DFT results

fluorite-type PtSn2 (111), 3.7 Å thick film by AM05 → work function 4.07 eV
GeBiSbTe4 in R3m, sheet, 2 layers by DFT-PBE (remark: doubtful: so small a gap may close between the k-points) → theoretical band gap 0.02 eV; vs experimental value: bulk GeBiSbTe4 (trigonal, R-3m): band gap 0.2 eV
α-CuInSe2 by DFT-PBEsol → volume 24.1 Å³/atom; vs experimental value: volume 24.24 Å³/atom (diffraction)
rock-salt SnSe in Fm-3m, (001) surface, 12.0 Å film by LAK (remark: doubtful: it includes the strain energy of another functional's geometry) → surface energy -0.06 J/m2
tetragonal CLi2N2 (100) in I4/mmm, 3.7 Å thick film by MACE-MPA-0 (machine-learned potential) → surface energy 0.49 J/m2
hexagonal MoSeTe in P63mc by rev-vdW-DF2 → lattice constant a 3.419 Å, lattice constant c 13.48 Å
monoclinic NbO5V (010) in Cm, 5.6 Å thick film by hybrid DFT (HSE06) → theoretical band gap 3.13 eV
Hf3TiCN3 in P4mm, Nb substituting for Hf (next to 4 C and 2 N), 8.33% Nb by DFT-PBE → density of states within about 0.4 eV of the Fermi level 0.323 states/eV per atom
orthorhombic Cu3Sn (100) in Pmmn, 8.7 Å thick film by DFT (LDA) → density of states within about 0.2 eV of the Fermi level 0.339 states/eV per atom
RhCo in P-6m2 by DFT-PBEsol (remark: doubtful) → density of states within about 0.2 eV of the Fermi level 1.237 states/eV per atom
monoclinic Cl4FeK in P21/c by DFT (LDA) → largest spin moment on one atom 3.771 μB
monoclinic ordered WS1.2Se0.8 in Cm, free-standing 2D crystal, 2 monolayers by DFT (LDA) (remark: doubtful) → ionization energy 5.49 eV
stishovite (O2Si) in P42/mnm, (101) surface, 6.8 Å thick film by rVV10 → electron affinity 2.91 eV; vs experimental value: O2Si (amorphous): electron affinity 0.9 eV (298 K)
Ge2Si2C in R3m, Ga substituting for Si (site 1 of 4), 8.33% Ga by PBE+D3(BJ) → density of states within about 0.4 eV of the Fermi level 0.155 states/eV per atom
monoclinic ordered NiGe0.5Si0.5 (010) in P21/m, 5.1 Å thick film by DFT-PBEsol → density of states within about 0.2 eV of the Fermi level 0.461 states/eV per atom
In2AlNSb2 in I-4m2, (100) surface, 8.2 Å film by DFT-PBEsol → work function 4.24 eV
trigonal ordered Ga0.5Al0.5N (11-20) in P3m1, 6.3 Å thick film by vdW-DF → ionization energy 5.89 eV
GeSnO4 in Cmmm, Al substituting for Ge, 1 in 4 by PW91 (remark: doubtful: it includes the strain energy of another functional's geometry) → substitution energy -2.58 eV
Ga2AlPAs2 in P3m1 by DFT-PBE → lattice constant a 4.006 Å, lattice constant c 9.803 Å, density 4.233 g/cm³, mean distance to the nearest neighbour 2.432 Å, shortest distance between two atoms 2.383 Å
trigonal O4SiTi in P321, oxygen-site nitrogen (N_{O}) (next to 1 Si and 1 Ti), 12.5% N-doped by PBE0 → theoretical widest gap near the Fermi level 3.396 eV, theoretical gap between filled and empty levels 0.000 eV, net spin moment of the cell 1 μB, largest spin moment on one atom 0.622 μB
NaCl-type SrTe (110), 7.1 Å thick film by RPBE → ionization energy 3.71 eV
Ti3Pt2NiGe3 in I-4m2 by MACE-MPA-0 (machine-learned potential) → bulk modulus 151 GPa
monoclinic C3N3Nb2Zr4 in Pm by DFT-PBEsol → density 7.425 g/cm³, mean distance to the nearest neighbour 2.250 Å, lattice constant a 5.581 Å, lattice constant b 3.215 Å, lattice constant c 7.837 Å, β of the conventional cell 90.02 °
cubic ordered Zn0.75Hg0.25S in P-43m by r2SCAN+D3(BJ) (remark: doubtful: it includes the strain energy of another functional's geometry) → energy of mixing from HgS and ZnS in the F-43m structure 17.33 meV/atom
FeSi-type RhSn (001), 10.3 Å thick film by optB88-vdW → density of states within about 0.2 eV of the Fermi level 0.531 states/eV per atom
vulcanite (CuTe), free-standing 2D crystal, layer count 1 by PBE+D3(BJ) → cleavage energy 0.57 J/m2
NaCl-type FLi (001), 5.9 Å thick film by PBE+D3(BJ) → surface energy 0.67 J/m2; vs experimental value: FLi (Fm-3m): surface energy 0.34 J/m² (single crystal)
cubic ordered InSb0.75P0.25 in P-43m by DFT (LDA) → volume 31.5 Å³/atom
trigonal Cd2MgTe3 in P3m1, tellurium-site antimony (Sb_{Te}) (next to 4 Cd), substituted fraction x = 1/12 by DFT (LDA) (remark: doubtful) → theoretical widest gap near the Fermi level 0.527 eV
InAlSe2Te in Cm, sheet, 1 layer by PET-OMat-S (machine-learned potential) (remark: doubtful: it includes the strain energy of another functional's geometry) → formation energy -0.49 eV/atom
monoclinic ordered HfS0.5Se1.5 in C2/m, free-standing 2D crystal, layer count 1 by PBE+D3(BJ) → cleavage energy 0.41 J/m2
tetragonal Al4Ni3Pt (110) in P4/mmm, 8.2 Å thick film by r2SCAN+rVV10 → density of states within about 0.2 eV of the Fermi level 0.414 states/eV per atom